{"formula": "Ni3 Pr4 Sc3", "sg": "P6_3mc", "xc": "r2SCAN", "E_f [eV atom⁻¹]": -0.1}
{"formula": "LiGdHg16Be2Se20", "sg": "P-4", "xc": "r²SCAN+rVV10", "E_f [eV atom⁻¹]": -0.4}
{"formula": "chalcopyrite magnesium silicon arsenide", "xc": "r2SCAN", "E_f [eV atom⁻¹]": -0.4}
{"formula": "Bi2 Cs2 Pd1", "sg": "Cmce", "xc": "optB86b-vdW", "E_f [eV atom⁻¹]": -0.4}
{"formula": "V3Si (trivanadium silicide)", "sg": "P4_2/n", "xc": "r2SCAN", "E_f [eV atom⁻¹]": -0.4, "lab value": "V3Si (Pm-3n): formation enthalpy = -185.6 kJ/mol (powder, calorimetry)"}
{"formula": "In2 K2 Pt7 Sn6", "sg": "P-3m1", "xc": "r²SCAN+rVV10", "E_f [eV atom⁻¹]": -0.5}
{"formula": "BeSiN2 (beryllium silicon nitride)", "sg": "Pbam", "xc": "r2SCAN", "E_f [eV atom⁻¹]": -1.4}
{"formula": "As3 Co2 Ge1", "sg": "Pm", "xc": "r2SCAN", "E_f [eV atom⁻¹]": -0.2}
{"formula": "Al1 Nb1 O6 Pb2", "sg": "Fm-3m", "xc": "r2SCAN", "E_f [eV atom⁻¹]": -2.4}
{"formula": "Cu2GeTe2S", "sg": "Imm2", "xc": "r2SCAN", "E_f [eV atom⁻¹]": -0.2}
{"formula": "W35C37", "sg": "P3m1", "xc": "r2SCAN", "E_f [eV atom⁻¹]": -0.1}
{"formula": "Bi1 O3 Ta1", "sg": "Fd-3m", "xc": "r2SCAN", "E_f [eV atom⁻¹]": -2.2}
{"formula": "Au1 Hg3 Pd4", "sg": "P4/mmm", "xc": "r2SCAN", "E_f [eV atom⁻¹]": -0.2}
{"formula": "F42 Pb1 Pd7 Zn6", "sg": "R-3", "xc": "r²SCAN0", "E_f [eV atom⁻¹]": -2.0}
{"formula": "Al1 Fe1 N1", "sg": "P4/mmm", "xc": "r2SCAN", "E_f [eV atom⁻¹]": -0.7}
{"formula": "bixbyite aluminum(III) oxide", "xc": "PBEsol", "E_f [eV atom⁻¹]": -3.1, "lab value": "Al2O3 (α, R-3c): formation enthalpy = -400.4 kcal/mol (298.16 K)"}
{"formula": "Al1 O4 V2", "sg": "Pmma", "xc": "r2SCAN", "E_f [eV atom⁻¹]": -2.8}
{"formula": "Ir29 W3", "sg": "Pm-3m", "case": "nonmagnetic calculation", "xc": "r2SCAN", "E_f [eV atom⁻¹]": -0.1}
{"formula": "Al3 Mo23 Rh4", "sg": "P4/mmm", "xc": "r2SCAN", "E_f [eV atom⁻¹]": -0.2}
{"formula": "Hf8 N12 Nb3 Rb1", "sg": "P-6m2", "xc": "r2SCAN", "E_f [eV atom⁻¹]": -1.6}
{"formula": "Al16 As1 P15", "sg": "P2/m", "xc": "r2SCAN", "E_f [eV atom⁻¹]": -0.7}
{"formula": "Cs4 H4 N2 S1", "sg": "P4/mbm", "xc": "r²SCAN+rVV10", "E_f [eV atom⁻¹]": -0.5}
{"formula": "Au1 Ni3 Pd2", "sg": "P-1", "xc": "r2SCAN", "E_f [eV atom⁻¹]": 0.0}
{"formula": "Al1 B7 Nb8 O32", "sg": "I-42m", "xc": "r²SCANh", "E_f [eV atom⁻¹]": -2.8}
{"formula": "B3 O6 Sb1", "sg": "C2", "xc": "HSEsol", "E_f [eV atom⁻¹]": -2.3}
{"formula": "In3 Pd4 Zn1", "sg": "P4/mmm", "xc": "r2SCAN", "E_f [eV atom⁻¹]": -0.6}
{"formula": "N4 Ta9", "sg": "R-3m", "xc": "r2SCAN", "E_f [eV atom⁻¹]": -0.9}
{"formula": "CrB-type CaSi", "sg": "Cmcm", "xc": "r2SCAN", "E_f [eV atom⁻¹]": -0.6, "lab value": "formation enthalpy = -99.2 kJ/mol (give or take 0.023, at 298 K, from vapour pressures by Knudsen effusion)"}
{"formula": "RbNa5Ba3O6", "sg": "P21/m", "xc": "PBE0", "E_f [eV atom⁻¹]": -1.7}
{"formula": "Rb2SiO3 (rubidium silicate)", "sg": "Cmcm", "xc": "r2SCAN", "E_f [eV atom⁻¹]": -2.5, "lab value": "Rb2SiO3 (phase not stated): formation enthalpy = -352.8 kcal/mol, or -2.55 eV/atom (single crystal, 298 K)"}
{"formula": "Fe1 Ga1 Ir2", "sg": "Fm-3m", "xc": "r2SCAN", "E_f [eV atom⁻¹]": -0.3}
{"formula": "Ag1 C32 Co8 Li7 O32", "sg": "R3m", "xc": "r2SCAN", "E_f [eV atom⁻¹]": -0.8}